In experiments on IrTi3 (Pm-3n), the volume is 15.64 Å³/atom (diffraction). Within PBE+D3, A15 IrTi3 is found to have a V/N of 15 Å^3/atom. Within MACE-MPA-0 (a learned potential that was trained on PBE), at its own relaxed structure and not DFT's, C15 Laves phase Ir2Ce is found to have a formation energy per atom of -0.8 eV atom⁻¹. In the lab, CaMg(CO3)2 (R-3) shows a static permittivity of 6.8 (dolomite, at GHz frequency). dolomite calcium magnesium carbonate was studied in PBE+D3, where its static relative permittivity equals 8. Hf3Si2 [P4/mbm, No. 127] was studied in r2SCANh, where its V/N equals 18 Å^3/atom. In experiments on SrF2 (Fm-3m), the bulk modulus is 71.4 GPa (220 K). Within SCAN, cubic SrF2 [Fm-3m] is found to have a compression modulus of 82 GPa. When KCl (Fm-3m) is measured, the static permittivity is 4.64. rock-salt potassium chloride was studied in DFT-r2SCAN, where its static relative permittivity equals 5. As measured, FeLuO3 (Pnma) has a saturation moment per atom of 0.0108 μB (orthoferrite, in a saturating field, weak ferromagnetic moment of canted antiferromagnet). Within optB88-vdW, orthorhombic FeLuO3 (remark: in its own antiferromagnetic order) is found to have a net spin moment of 0.0 μB per atom. Heusler MnRu2Si was studied in B3LYP, where its Mn spin moment equals 3.61 μ_B. Measurements on Zn2SiO4 (R-3) find a formation enthalpy of -1636.7 kJ/mol (298 K). Within DFT-PBE, willemite (zinc silicate) is found to have a formation energy per atom of -2.0 eV atom⁻¹. In the lab, GdAlO3 (Pnma) shows an optical gap of 7.08 eV (host exciton energy). gadolinium aluminate perovskite [Pnma, No. 62] was studied in optB88-vdW, where its calculated Eg equals 3.2 eV. Within DFT-PBE, MnPb2O4 [P-42_1c, No. 114] is found to have a calculated Eg of 1.4 eV. Within RPBE, tetragonal sodium tetrahydroborate [P4_2/nmc, No. 137] (remark: in the model cell's axes, which needn't be the real crystal's) is found to have a C11 of 27.3 GPa, a C12 of 3.1 GPa, a C13 of 11.6 GPa, a C33 of 30.2 GPa, a C44 of 8.3 GPa and a C66 of 2.4 GPa. tungsten telluride (WTe2) [Pmn2_1, No. 31] was studied in DFT-PBE (remark: without LO-TO splitting), where its maximum zone-center phonon frequency (no LO-TO splitting) equals 234 cm^-1. When Yb (P63/mmc) is measured, the volume is 41.63 Å³/atom (diffraction). Within HSE06+D3, ytterbium (Yb) [Fm-3m, No. 225] is found to have a V/N of 38 Å^3/atom. Within r2SCAN+D4, B1 gadolinium arsenide (remark: in its own antiferromagnetic order) is found to have a net spin moment of 0.0 μB per atom. AuRbI3 [C2/m, No. 12] (structure from r2SCAN with the rVV10 vdW correction) was studied in DD-RSH-CAM, where its calculated smallest direct gap equals 1.12 eV.